Calculated properties

When the (010) surface of GaTaO4 (space group Pna21) (9.3 Å film) is calculated with DFT-HSE06, the electron affinity χ is 4.2 eV.
We ran DFT (LDA) on the (11-20) CdHg<sub>3</sub>S<sub>2</sub>Te<sub>2</sub> surface (space group R3m) (8.7-Å-thick slab) and found that its electron affinity χ is 4.6 eV.
When a two-dimensional crystal of MgB<sub>2</sub>F<sub>8</sub> (space group C2/m) (2-layer slab) is calculated with PBEsol+D3(BJ), the electron affinity χ is 2.3 eV.
When the (11-20) face of RbCrVCl<sub>6</sub> (rubidium chromium vanadium chloride) (space group P312) (6.2-Å-thick slab) is calculated with DFT-PBEsol, the electron affinity χ is 4.9 eV.
We ran DFT-PBEsol on a two-dimensional crystal of Hf<sub>2</sub>Pt<sub>2</sub>S<sub>3</sub>Se<sub>5</sub> (remark: doubtful) and found that its electron affinity χ is 4.9 eV.
We ran DFT-HSE06 on the (100) MgLa<sub>2</sub>SiO<sub>6</sub> surface (space group I4/m) (5.4-Å-thick slab) and found that its electron affinity χ is 1.5 eV.
We ran DFT-PBEsol on the (001) surface of SrReF6 (space group Fm-3m) (13.0 Å film) and found that its electron affinity χ is 4.0 eV.
When the (11-20) face of ZnHfN<sub>2</sub> (zinc hafnium nitride) (space group R-3m) (6.6-Å-thick slab) is calculated with DFT-r2SCAN, the electron affinity χ is 2.5 eV.
We ran vdW-DF3-opt1 on the (100) surface of MgSbSe2I (space group C2/m) (19.8 Å film) and found that its electron affinity χ is 4.7 eV.
When the (11-20) surface of TlNiGaF6 (space group P312) (5.2 Å film) is calculated with HISS, the electron affinity χ is 1.8 eV.
In experiments on Cu2O (cuprite, Pn-3m), the electron affinity is 3.1 eV (300 K, approximate). We ran HSE12s on the (100) face of Cu<sub>2</sub>O (copper oxide) (space group Cmcm) (11.0-Å-thick slab) and found that its electron affinity χ is 3.8 eV.
We ran DFT-PBEsol on the (010) face of HgZn<sub>3</sub>Te<sub>4</sub> (mercury zinc telluride) (space group Cm) (10.9-Å-thick slab) and found that its electron affinity χ is 3.8 eV.
We ran DFT-HSE06 on the (11-20) face of Hg<sub>2</sub>ZnTe<sub>3</sub> (mercury zinc telluride) (space group P3m1) (9.0-Å-thick slab) and found that its electron affinity χ is 3.9 eV.
When the (110) surface of Zn2OS (space group I-42d) (3.5 Å film) is calculated with rMS-RPBEl, the electron affinity χ is 3.2 eV.
We ran rev-vdW-DF2 on a two-dimensional crystal of InGaSe<sub>2</sub> (indium gallium selenide) (space group P3m1) (3-layer slab) (remark: doubtful) and found that its electron affinity χ is 4.8 eV.
When the (010) face of KNaTl<sub>2</sub>O<sub>2</sub> (potassium sodium thallium oxide) (space group Cm) (3.5-Å-thick slab) is calculated with HISS, the electron affinity χ is 1.3 eV.
We ran N12-SX on the (100) face of HgZn<sub>2</sub>S<sub>3</sub> (mercury zinc sulfide) (space group Imm2) (3.9-Å-thick slab) and found that its electron affinity χ is 3.2 eV.
We ran DFT-PBEsol on the (110) pyrite-type MgTe<sub>2</sub> surface (7.4-Å-thick slab) and found that its electron affinity χ is 3.9 eV.
We ran HISS on the (010) face of K<sub>2</sub>HgTe<sub>2</sub> (potassium mercury telluride) (space group C2/m) (10.6-Å-thick slab) and found that its electron affinity χ is 2.5 eV.
When a two-dimensional crystal of Sc<sub>2</sub>Bi<sub>2</sub>Sb<sub>2</sub>Te<sub>9</sub> (space group Cm) (number of layers: 1) is calculated with N12, the electron affinity χ is 3.9 eV.
When the (10-11) ilmenite-type ZnSnO<sub>3</sub> surface (space group R-3) (17.5-Å-thick slab) is calculated with HISS, the electron affinity χ is 4.6 eV.
When the (11-20) Sn<sub>2</sub>Ge<sub>3</sub>Se<sub>2</sub>Te<sub>3</sub> surface (space group R3m) (6.3-Å-thick slab) is calculated with SCAN, the electron affinity χ is 4.3 eV.
When the (100) face of RbMgBi intermetallic (space group P4/nmm) (7.4-Å-thick slab) is calculated with HISS, the electron affinity χ is 2.8 eV.
When a two-dimensional crystal of SrGe<sub>2</sub>I<sub>6</sub> (space group C2/m) (2-layer slab) is calculated with rev-vdW-DF2, the electron affinity χ is 3.9 eV.
When the (101) face of Cu<sub>2</sub>ZrF<sub>8</sub> (copper zirconium fluoride) (space group I422) (14.1-Å-thick slab) is calculated with HISS, the electron affinity χ is 5.3 eV.
We ran rMS-RPBEl on the (100) SiGe surface (space group Pnnm) (film thickness: 11.1 Å, termination: H) and found that its electron affinity χ is 3.4 eV.
When a thin film exposing the (100) face of CsHSe (slab thickness of about 10 Å, indexed in the ordered cell, Cs atoms nearest the surface replaced with Rb) is calculated with PBEsol+D3(BJ), the electron affinity χ is 1.2 eV.
We ran DFT-PBEsol on a Bi-for-Te substitution in a sheet of WSTe (site fraction 1/12) and found that its electron affinity χ is 4.7 eV.
Experiment gives SnSe (orthorhombic (GeS-type, Pnma)) an electron affinity of 4.03 eV ((100) face, photoemission plus optical absorption). We ran r2SCAN+rVV10 on a sheet of alpha-SnSe (space group Pnma) (1 layer) and found that its electron affinity χ is 3.3 eV.
We ran HSEsol on the (11-20) Ge<sub>4</sub>S<sub>2</sub>SeTe surface (space group R3m) (5.9-Å-thick slab) and found that its electron affinity χ is 4.1 eV.
When the (110) surface of CdZnS2 (space group I-42d) (7.9 Å film) is calculated with vdW-DF-cx, the electron affinity χ is 3.7 eV.
When the (001) face of CaCoF<sub>4</sub> (calcium cobalt fluoride) (space group I4<sub>1</sub>/a) (5.5-Å-thick slab) is calculated with r2SCAN+rVV10, the electron affinity χ is 3.4 eV.